Simulation summary

With DFT-PBE, we obtain for gallium yttrium nitride (GaYN2) (P-4m2, tetragonal) a K0 of 125 GPa.
With PBE+D3(BJ), we obtain for Ge2CO2 (I-4m2, tetragonal) a K0 of 65 GPa.
With WC, we obtain for TiSiO4 (F-43m, cubic) a K0 of 116 GPa.
With PET-MAD-S 1.6 (machine-learned potential), we obtain for In5GaAs5Sb (P3m1, trigonal) a K0 of 54 GPa.
Calculations on CdZn2SeTe2 (P3m1, trigonal) with PET-MAD-S 1.6 (machine-learned potential) yield a K0 of 45 GPa.
Calculations on wurtzite ZnTe (P63mc) with DFT (LDA) yield a K0 of 56 GPa. Measurements on ZnTe (F-43m) find a bulk modulus of 51 GPa.
Calculations on cubic PbTiO3 (Pm-3m, cubic) with PET-MAD-S 1.6 (machine-learned potential) yield a K0 of 176 GPa. In experiments on PbTiO3 (tetragonal perovskite, P4mm), the bulk modulus is 82.4 GPa (powder, 298 K, Birch-Murnaghan fit, K0' fixed at 4, diamond-anvil X-ray diffraction).
With DFT (LDA), we obtain for Hf2S3Se (P3m1, trigonal) a K0 of 46 GPa.
With GFN1-xTB (tight binding), we obtain for gallium arsenide (GaAs) (Pa-3, cubic) (on the lattice of InAs) a K0 of 36 GPa. In the lab, unstrained GaAs (phase not stated) shows a bulk modulus of 75.5 GPa (298 K, cubic, from single-crystal elastic constants).
With RPBE, we obtain for Pb2SbF (P4/mmm, tetragonal) (on the lattice of Ba2SbF) a K0 of 14 GPa.
Calculations on Nb2WMo2 (R-3m) with PET-OMAD-S (machine-learned potential) yield a K0 of 220 GPa.
Calculations on zinc-blende GaBi with PET-OMat-S (machine-learned potential) yield a K0 of 36 GPa.
Calculations on Al2PAs (R3m, rhombohedral) with DFT-PBE yield a K0 of 75 GPa.
With PET-OMAD-S (machine-learned potential), we obtain for CdZn2S3 (P3m1) a K0 of 69 GPa.
With SevenNet-l3i5 (machine-learned potential), we obtain for FeIr2Ni intermetallic (P4/mmm, tetragonal) (remark: not the ground state) a K0 of 260 GPa.
With DFT-PBEsol, we obtain for yttrium tantalum oxide (YTaO4) (Cmmm, orthorhombic) a K0 of 186 GPa.
With PET-MAD-S 1.6 (machine-learned potential), we obtain for TiNbN2 (Pmm2) (on the lattice of TiWN2) a K0 of 304 GPa.
Calculations on Ag with DFT-r2SCAN yield a K0 of 105 GPa. Experimentally, Ag (Fm-3m) has a bulk modulus of 100.7 GPa (fcc).
Calculations on AlB2-type MgB2 (P6/mmm, hexagonal) with DFT-PBE yield a K0 of 148 GPa. Experiment gives MgB2 (P6/mmm) a bulk modulus of 143.9 GPa (ceramic, resonant ultrasound spectroscopy).
Calculations on ScLaBiRuO6 (R3, rhombohedral) with CHGNet 0.3.0 (machine-learned potential) yield a K0 of 112 GPa.
Calculations on Mg2CuCd intermetallic (Fm-3m, cubic) with DFT (LDA) yield a K0 of 71 GPa.
With PET-MAD-S 1.6 (machine-learned potential), we obtain for Ge9C (Cm, monoclinic) a K0 of 75 GPa.
Calculations on Ta6GaPb (Pm-3) with PET-OMat-S (machine-learned potential) yield a K0 of 173 GPa.
With Stillinger-Weber (force field), we obtain for cadmium zinc sulfide (Cd6ZnS7) (Cm, monoclinic) a K0 of 62 GPa.